Simulation summary

Crystal	Space group	System	experimental value	Functional	Remark	Result
B2 MgAg	-	at 10 GPa	MgAg (Pm-3m) at ambient pressure: band gap 0 eV (metallic, no gap)	DFT (PBEsol)	-	computed bandgap 0.00 eV
ordered Cd0.5Zn0.5S	No. 115	-	-	DFT-LDA	-	computed minimum direct band gap 1.342 eV
Ca2 N1	No. 166	biaxially strained by -1.5% in the (0001) plane	-	PET-OMAD-S (machine-learned potential)	without LO-TO splitting	ω_max(Γ) 420 cm-1
rock-salt NaF	Fm-3m	-	volume 12.44 Å³/atom (303 K, diffraction)	PET-OMat-S+D3(BJ) (machine-learned potential)	-	mean atomic volume 12.3 Å^3/atom
Al1 Co1 Cu1 Nb1	No. 99	-	-	DFT (PBE)	-	D(E) averaged from about 0.2 eV below to about 0.2 eV above E_F 0.664 states/eV per atom; mean Fermi speed 3.457 10⁵ m/s
D022 NbAl3	No. 139	at 10 GPa	-	DFT (PBEsol)	-	mean atomic volume 14.7 Å^3/atom
diamond-cubic Ge	Fd-3m	+0.75% biaxial strain in the (001) plane	unstrained Ge (Fd-3m): volume 22.63 Å³/atom (diffraction)	DFT (PBE)	-	mean atomic volume 24.2 Å^3/atom
L12 LaPd3	-	-	-	DFT-LDA	-	D(E) averaged from about 0.2 eV below to about 0.2 eV above E_F 0.237 states/eV per atom; mean Fermi speed 7.525 10⁵ m/s
C1 N1 Ta1 Ti1	No. 156	-	-	revPBE	-	computed bandgap 0.00 eV
N2 V1 W1	No. 187	-	-	PET-OMAD-S (machine-learned potential)	-	mean atomic volume 9.3 Å^3/atom
Au3 Cs1 Te2	No. 164	-	-	r2SCAN meta-GGA	-	mass per unit volume 7.564 g/cm³; ⟨d_NN⟩ 2.842 Å; lattice constant a 6.765 Å; lattice constant c 5.422 Å; average distance from the Te site to its 3 nearest neighbors 2.604 Å
hexagonal ZnS	-	uniaxially strained by -1% along [0001]	-	PET-OMat-S (machine-learned potential)	-	energy difference ΔE with respect to the unstrained lattice 0.837 meV per atom; σ_uniaxial (tensile > 0) -1.264 GPa
YAlN2	P3m1	at 3 GPa	-	DFT (PBEsol)	-	lowest optical phonon frequency at Γ (imaginary shown as negative) 168.1 cm-1; lattice thermal conductivity at room temperature, averaged over x, y and z 25.31 W m⁻¹ K⁻¹; phonon thermal conductivity perpendicular to the c-axis at room temperature 27.36 W m⁻¹ K⁻¹; c-axis lattice thermal conductivity at room temperature 21.20 W m⁻¹ K⁻¹; Tr(κ_L)/3 at room temperature with zero isotopic mass variance 25.32 W m⁻¹ K⁻¹
ordered W0.5Mo0.5Ge0.5Si0.5	No. 156	-	-	PBE+SOC	-	mean atomic volume 15.5 Å^3/atom
Cd3Se2Te	P-3m1	-	-	DFT (PBEsol)	without LO-TO splitting	ω_max(Γ) 156 cm-1
scheelite-type SrMoO4	-	-	-	r2SCAN meta-GGA	-	m_e* 2.53 m₀
CaC2-type BaO2	-	-	-	DFT (PBEsol)	-	isotropic shear modulus μ (Hill approximation) 40.10 GPa; aggregate Young's modulus Y (VRH) 103.0 GPa; elastic stiffness coefficient c11 138.9 GPa; elastic stiffness coefficient c12 71.80 GPa; elastic stiffness coefficient c13 37.54 GPa
Ag1 Al2 Cu1	No. 156	-	-	SevenNet-0 (machine-learned potential)	-	E_form -0.04 eV per atom
RbNaBr2	P4/mmm	-	-	DFT-LDA	-	computed bandgap 3.55 eV
c-BP	-	at 4 GPa	-	PBE+D4	-	hole effective mass (harmonic mean over directions) 0.284 m₀
Ta2W3	R-3m	-	-	DFT (PBEsol)	-	mass per unit volume 18.55 g/cm³; ⟨d_NN⟩ 2.740 Å; lattice constant a 4.508 Å; lattice constant c 13.94 Å; average distance from the W site to its 8 nearest neighbors 2.759 Å
C1 Si5	No. 119	-	-	DFT (PBE)	doubtful	D(E) averaged from about 0.2 eV below to about 0.2 eV above E_F 0.051 states/eV per atom
B2 TaMo	-	-	-	DFT-LDA	-	mean atomic volume 15.9 Å^3/atom
γ-TiAl	No. 123	biaxially strained by -1.5% in the (001) plane	-	DFT (PBE)	-	D(E) averaged from about 0.2 eV below to about 0.2 eV above E_F 0.909 states/eV per atom; mean Fermi speed 3.736 10⁵ m/s; direction-averaged ω_p 4.955 eV; in-plane Drude plasma frequency 5.152 eV; ω_p ∥ c 4.535 eV; (ρλ)_avg over directions 8.518 10⁻¹⁶ Ω m²
TlI	Fm-3m	-	TlI (Pm-3m): volume 36.99 Å³/atom (diffraction)	DFT-LDA	-	mean atomic volume 39.2 Å^3/atom
rock-salt TiC	-	at 9 GPa	-	MEAM (force field)	without LO-TO splitting	ω_max(Γ) 687 cm-1
C4 Si3 Ti1	No. 115	-	-	DFT-LDA	doubtful: it includes the strain energy of another functional's geometry	E_form -0.15 eV per atom
B1 Ga3 P4	No. 215	-	-	DFT (PBEsol)	-	m_e* 0.28 m₀
hcp La	P63/mmc	-	-	r2SCAN meta-GGA	doubtful	D(E) averaged from about 0.2 eV below to about 0.2 eV above E_F 1.784 states/eV per atom; mean Fermi speed 3.058 10⁵ m/s
fluorite-type SrCl2	No. 225	-	volume 28.23 Å³/atom (diffraction)	DFT (PBE)	-	mean atomic volume 29.1 Å^3/atom
cuprite Cu2O	-	at 16 GPa	Cu2O (Pn-3m) at ambient pressure: volume 12.97 Å³/atom (diffraction)	r2SCAN meta-GGA	-	mean atomic volume 11.6 Å^3/atom
Al2 N4 Sc1 Y1	No. 99	-	-	r2SCAN meta-GGA	-	mass per unit volume 4.576 g/cm³; ⟨d_NN⟩ 1.987 Å; lattice constant a 3.213 Å; lattice constant c 8.570 Å; average distance from the Al site to its 6 nearest neighbors 2.167 Å